First-principles data

Cr5Te6 in R-3 was studied in r2SCAN meta-GGA, where its ⟨γ⟩_Wulff equals 0.47 J/m², its Wulff area ratio A_{hkl}/A_total for the dominant form equals 32 %, its flatness of the Wulff polyhedron equals 1.09, its elongation of the equilibrium crystal shape equals 1, its sphericity of the equilibrium crystal shape equals 0.95 and its formation energy at a particle size of 5 nm equals -0.352 eV per atom.
GaP2O2N3 in Pbam was studied in r2SCAN meta-GGA, where its volume equals 10.1 Å^3/atom.
Mg4Ti3O10 in P-1 was studied in HSE06 hybrid DFT, where its calculated band-gap energy equals 4.60 eV.
LiPt4CuZnAl in P4/mmm was studied in RPBE (remark: +0.31 eV on another face), where its difference in adsorption energy (H minus OH) calculated with the RPBE functional equals -0.45 eV.
Lu2BiInS6 in C2/m was studied in r²SCAN+rVV10, where its shear modulus of elasticity equals 17 GPa and its Young's modulus of elasticity equals 44 GPa.
Within r²SCAN+rVV10, Mg6TiSe8 in Fm-3m is found to have a ΔEf of -1.41 eV per atom.
Within a learned potential, on a structure that the potential relaxed and DFT didn't, GdBi11S6O30 in P1 is found to have a mean atomic volume of the structure optimised with a machine-learned potential and not with DFT of 13.88 Å^3/atom, a MLIP formation energy (MLIP-relaxed structure, no DFT relaxation) of -1.447 eV per atom and a MLIP energy above competing phases (MLIP-relaxed structure, no DFT relaxation) of 84 meV atom⁻¹.
BaU4Pt5 in Cmcm was studied in r2SCAN meta-GGA (remark: the magnetic order is undecided), where its net magnetic moment μ equals 0.00 Bohr magnetons per atom.
Within PBE0, calcium tetrafluoroborate in I-4m2 is found to have a volume of 12.6 Å^3/atom. In the lab, Ca(BF4)2 (Pbca) shows a volume of 12.56 Å³/atom (diffraction).
Within r²SCAN+rVV10, ordered K0.5Na0.5Ir2ZnGe2 in Pmma is found to have a net magnetic moment μ of 0.00 Bohr magnetons per atom.
NaInTe2 in I4/mcm was studied in HSE06 hybrid DFT, where its calculated min. direct gap equals 1.53 eV and its calculated energy gap including spin-orbit interaction equals 1.23 eV.
CuMg2AlTe4 in Pc was studied in HSE06 hybrid DFT, where its calculated band-gap energy equals 2.59 eV.
PbBe4HfO7 in P6_3mc was studied in r2SCAN meta-GGA, where its ΔEf equals -2.87 eV per atom.
VCo2Zn in Fm-3m was studied in r2SCAN meta-GGA, where its largest atomic magnetic moment equals 1.35 μB, its spontaneous magnetization equals 0.00 T and its modulus of the electron spin polarization P(EF) equals 0.00 %.
WRe2Ga3Si3 in Pmmn was studied in r2SCAN meta-GGA, where its net magnetic moment μ equals 0.00 Bohr magnetons per atom.
Mg2Ti3Pt23 in P2/m was studied in r2SCAN meta-GGA, where its volume equals 15.3 Å^3/atom.
CuIrTe2 in R-3m was studied in r²SCAN+rVV10, where its calculated band-gap energy equals 0.00 eV.
GdAg7Mn7InF48 in P1 was studied in r²SCAN+U, where its volume equals 13.2 Å^3/atom.
Tb5ZrN6 in C2/m was studied in r2SCAN meta-GGA (remark: 4f moments left out), where its net magnetic moment μ equals 0.00 Bohr magnetons per atom.
Within r2SCAN meta-GGA, LiAlGeSiN4 in Pc is found to have a volume of 10.2 Å^3/atom.
Sr16Ag2Zr3Ti11O48 in P1 was studied in r2SCAN meta-GGA, where its electron effective mass in the lightest direction equals 0.42 mₑ, its effective electron mass mn* in the direction of largest mass equals 4.62 mₑ, its CB to CB+1 separation ΔE at the CBM k-point equals 0.49 eV, its minimum energy separation to the next conduction band for states near the CBM equals 0.36 eV, its splitting between the spin-up and spin-down conduction band minima equals 0.00 eV and its minimum eigenvalue of the hole effective-mass tensor equals 0.35 mₑ.
Within r2SCAN meta-GGA, ScCu24Al7 in Pm-3m is found to have a net magnetic moment μ of 0.00 Bohr magnetons per atom.
Within r²SCANh, Na2Ba7Si2S7 in P2_1/m is found to have a volume of 32.0 Å^3/atom.
Within r²SCAN+rVV10, SrCu2TiS4 in P222_1 is found to have a volumetric mass density of 3.67 g/cm3, an energy relative to competing phases of 27 meV atom⁻¹ and a cohesive energy Ec of 4.72 eV per atom.